Simulation summary

GGA-PBE gives w-BN in P63mc, #186 a volume of 6.0 Å³ per atom. Measurements on BN (F-43m) find a volume of 5.91 Å³/atom (diffraction).

PET-OMat-S (machine-learned potential) gives Hf2CSi in Pmmn, #59 (at 6 GPa) a volume of 15.2 Å³ per atom.

GGA-PBE gives ordered In0.5Al0.5Sb in R3m, #160 a volume of 33.2 Å³ per atom.

PBE+D3 predicts that La5N4As in C2/m, #12 has a volume of 20.8 Å³ per atom.